Calculated properties

Al8P4As3Sb (P3m1) by r2SCANh => calculated band gap 1.09 eV
LiCuSe (P63/mmc) by r²SCAN => lowest optical phonon at the zone centre (negative if imaginary) -45.41 cm⁻¹
HfPd6Al (Cmmm), Cmmm order by PET-MAD-S 1.6 (machine-learned potential) => bulk modulus 157 GPa
UAu2Si2 (P4/nmm) by GGA-PBEsol (remark: not the ground state) => net magnetic moment 0.51 μB per atom
RbNaZnO2 (C2/c) by GGA-PBEsol => calculated band gap 1.83 eV
CoRuCuAl2 (P4mm) by GGA-PBEsol => density of states within about 0.2 eV of the Fermi level 0.706 states/eV per atom
bcc Rh by PET-OMat-S (machine-learned potential) => energy relative to the fcc structure 354.5 meV/atom
Zr6AlSnC2 (Fm-3m) by HISS => density of states within about 0.2 eV of the Fermi level 0.495 states/eV per atom
CsMnOsO6 (P-31m) by MS-PBEl => density of states within about 0.4 eV of the Fermi level 0.378 states/eV per atom, spin polarisation near the Fermi level 27.80 %, largest spin moment on one atom 2.056 μB
HfMo5 (Cmmm) by GGA-PBEsol => density of states within about 0.2 eV of the Fermi level 0.464 states/eV per atom, shear modulus (Hill average) 105.5 GPa, Young's modulus (Hill average) 276.4 GPa, Poisson's ratio (Hill average) 0.310, longitudinal speed of sound in a polycrystal 5.798 km/s, transverse speed of sound in a polycrystal 3.043 km/s
double perovskite MgLa2GeO6 by G0W0+BSE (remark: doubtful) => binding energy of the lowest direct exciton 0.586 eV, energy of the lowest bright exciton 6.295 eV, refractive index at 589 nm with excitons 2.075
C22H18O2 (P-1), at 2 GPa by r2SCAN+D3(BJ) (remark: doubtful) => mean electron effective mass 5.14 electron masses
KSbTe2 (R3m) by HSE => formation energy -0.56 eV per atom
IrSnTe4 (P2/m) by LDA (VWN) => density of states within about 0.2 eV of the Fermi level 0.373 states/eV per atom
Au4Ge (I-42m) by r²SCAN => formation energy 0.08 eV per atom
SiSe2 (P-3m1) by GW (G0W0@r2SCAN) => calculated band gap 1.22 eV [experimental value: SiSe2 (phase not stated): band gap 2.4 eV]
K2O (R-3m) by HISS+SOC => volume 26.8 Å³ per atom [experimental value: K2O (Fm-3m): volume 22.22 Å³/atom (diffraction)]
KU2Te6 (Immm), +0.75% uniaxial strain along [001] by HSE => largest spin moment on one atom 2.048 μB
Sr4Ni3P (Pmm2) by r²SCAN => formation energy -0.33 eV per atom
CsKAu2Cl8 (C2), +1.5% shear strain between [010] and [001] by r²SCAN (remark: doubtful) => hole mass (harmonic mean over directions) 4.446 m_e
Zr4Ta2SiC4 (C2/m), at 4 GPa by r²SCAN => lattice constant a 5.816 Å, lattice constant b 10.02 Å, lattice constant c 5.812 Å, density 8.463 g/cm³, mean distance to the nearest neighbour 2.269 Å, shortest distance from Si to its first shell of neighbours 2.388 Å
Mg2TaO3 (C2/m) by r²SCAN => volume 9.9 Å³ per atom
TiHf2NbO8 (Cm), -2.4% uniaxial strain along [001] by r²SCAN => energy relative to the unstrained cell 6.106 meV/atom, uniaxial stress, positive in tension -5.903 GPa
FeZnPb2O6 (R3) by TASK => density of states within about 0.2 eV of the Fermi level 0.180 states/eV per atom, spin polarisation near the Fermi level -84.60 %, largest spin moment on one atom 4.146 μB